PBEsol gives the (100) surface of Hf2CuIn (I4/mmm) (4.4 Å thick layer) an electron affinity of 4.10 eV.
HSE12 gives the (010) surface of CsAu2P (Cmcm) (14.4 Å thick layer) an ionization energy of 3.57 eV.
rev-vdW-DF2 predicts that the (100) surface of MgLaIrGe2 (I-4m2) (8.3 Å thick layer) has a WF of 3.48 eV.
HSE06 gives an In_Cd center (next to 4 Te) in Cd4ZnSeTe4 (I-4m2) (1 of 20 replaced) (remark: doubtful: it includes the strain energy of another functional's geometry) a substitution energy E_sub of 1.28 eV.
PET-OMat-S (machine-learned potential) predicts that FeOsAl4 (Pmc2_1) has a ΔEf of -0.37 eV atom⁻¹.
AM05 predicts that Mg2Pd8Zn (Cmmm) has a D(E) averaged from about 0.4 eV below to about 0.4 eV above EF of 0.757 states/eV per atom.
PBEsol predicts that Zn substituting for V in V (Im-3m) (1 in 32) has a D(E) averaged from about 0.4 eV below to about 0.4 eV above EF of 1.485 states/eV per atom.
PBEsol gives the (10-10) surface of Cd2ZnSe3 (P31m) (12.6 Å thick layer) an electron affinity of 4.35 eV.
PBEsol gives W2CoPt5 (Amm2) a ΔEf of -0.21 eV atom⁻¹.
r²SCAN+SOC gives an Al_Si center (6-fold site) in SrAu3Si2 (P-1) (1 of 8 replaced) (remark: doubtful: it includes the strain energy of another functional's geometry) a substitution energy E_sub of -0.68 eV.
r2SCAN gives an Y_i^0 center in YCuIn5 (P4/mmm) (28-atom supercell) a D(E) averaged from about 0.4 eV below to about 0.4 eV above EF of 0.364 states/eV per atom.
r2SCAN predicts that Zr substituting for Hf in HfTaC2 (R-3m) (1 in 7) has a D(E) averaged from about 0.4 eV below to about 0.4 eV above EF of 0.258 states/eV per atom.
MS0 predicts that Pt5Au (P4/mmm) has a D(E) averaged from about 0.4 eV below to about 0.4 eV above EF of 1.320 states/eV per atom.
PET-OMAD-S (machine-learned potential) predicts that Pb2CN2Br2 (C2/m) has a ΔEf of -0.43 eV atom⁻¹.
As measured, VSi2 (P6222) has a volume of 12.82 Å³/atom (diffraction). PET-MAD-S 1.6 (machine-learned potential) gives C40 VSi2 (P6222) a cell volume per atom of 12.4 Å3/atom.
rev-vdW-DF2 predicts that a sheet of TiMnSe4 (C2/m) (2 layers) has a net magnetic moment μ of 0.43 Bohr magnetons per atom.